Formula	Space group	Case	Theory	Remark	Result	measured
hexagonal N2 Sc3 Zn1	P63/mmc, no. 194	-	r²SCAN	-	elastic shear modulus 63 GPa; modulus of elasticity in tension 162 GPa	-
cubic V	Im-3m, no. 229	nonmagnetic calculation	r²SCAN	-	average volume per atom 13.3 Å^3/atom	V (Im-3m): volume 13.88 Å³/atom (diffraction)
rhombohedral Cu2 Pb13 Pd11 Zr13	R3, no. 146	-	r²SCAN	-	elastic shear modulus 52 GPa; modulus of elasticity in tension 135 GPa	-
trigonal F1 Nb7 S12	P31m, no. 157	-	r2SCAN+rVV10	-	average volume per atom 22.0 Å^3/atom	-
Fe4BP2	I4/mcm	compare: mixture	RPBE against the same mixture relaxed again	-	E_RPBE(compound) − E_RPBE(competing-phase mixture) 137 meV per atom	-
monoclinic Al4 Be2 Ga2 O11(115) surface	C2/c, no. 15	-	PBEsol	-	surface energy σ 1.52 J/m²	-
monoclinic Cd7 Gd1 Hg7 Li1 Se8 Te8	Pm, no. 6	-	r2SCAN+rVV10	the magnetic order is undecided	largest local moment 6.99 μ_B; μ_0M_s 0.08 T; ferromagnetic stabilization energy relative to the lowest competing magnetic order 0.0 meV per magnetic atom	-
rhombohedral F27 H24 Mg8 N6 Ru1 Tl3	R-3, no. 148	-	the study of doping limits (r2SCAN, against HSE06's band edges)	-	n-type doping limit below the conduction band minimum 4.10 eV	-
Sc3W8N16	R-3m	-	r²SCAN	-	average volume per atom 10.2 Å^3/atom	-
triclinic Al1 O14 P4 V1	P-1, no. 2	-	r2SCAN+rVV10	-	average volume per atom 13.0 Å^3/atom	-
tetragonal Bi31 Gd1 O16 S1 Se31	P4mm, no. 99	-	HSE06	-	theoretical electronic band gap 1.21 eV	-
LaPt3Be2	P6/mmm	-	PBEsol	-	average volume per atom 15.3 Å^3/atom	-
hexagonal Al1 In1 Te2	P63mc, no. 186	-	HSE06	-	theoretical direct gap Eg^dir 1.92 eV; theoretical band gap in the presence of spin-orbit coupling 1.58 eV; density 4.53 g/cc; signed distance to the hull of all other phases (positive above) 17 meV per atom	-
monoclinic Fe5 Pd3	C2/m, no. 12	-	r²SCAN	-	bulk modulus B 173 GPa	-
cubic P1 Rh1 Se1	P213, no. 198	-	r2SCAN+rVV10	-	average volume per atom 16.3 Å^3/atom	-
tetragonal Cu1 Li1 N4 P2(213) surface	I-4, no. 82	-	r²SCAN	may be polar	surface energy σ 2.09 J/m²	-
rhombohedral Bi1 Na1 Te2	R-3m, no. 166	-	HSE06 with spin-orbit coupling	-	ΔEg (smallest vertical gap minus band gap, HSE06 with SOC) 0.09 eV; HSE06 band gap reduction due to spin-orbit coupling 0.85 eV	-
rhombohedral Ag7 Nb8 O24	R3, no. 146	neutral vacant oxygen site (Va_O)	r²SCAN	-	M_tot(with vacancy) − M_tot(pristine) 0.00 μ_B	-
triclinic Mg3 O16 Ru1 W4	P-1, no. 2	-	r2SCAN+U	-	elastic shear modulus 73 GPa; modulus of elasticity in tension 191 GPa	-
Li7Ti12CuB32Cl	R3m	-	r²SCAN	-	density 3.39 g/cc; signed distance to the hull of all other phases (positive above) 27 meV per atom; cohesive energy Ec 5.98 eV/atom; DOS(EF) 0.12 per eV per atom	-
tetragonal Te4 Th1	P4/mcc, no. 124	-	r2SCAN+rVV10	-	theoretical electronic band gap 0.00 eV	-
BiS2	C2/m	scheme: MBD-FI, parts: layers	HSE06+TS (on r2SCAN+rVV10's structures)	-	exfoliation energy from HSE06 with the Tkatchenko–Scheffler correction 24.2 meV/Å^2	-
rhombohedral Li1 N5 Ta2 Ti2(0001) surface	R-3m, no. 166	-	the study of adsorption in HSE06+D4 (starting from r2SCAN's structures)	-	adsorption energy of chlorine from HSE06 with the D4 dispersion correction -0.77 eV	-
orthorhombic B2 Re1 Ta2(001) surface	Pmmn, no. 59	-	RPBE	-	RPBE molecular adsorption energy of N2 -1.46 eV	-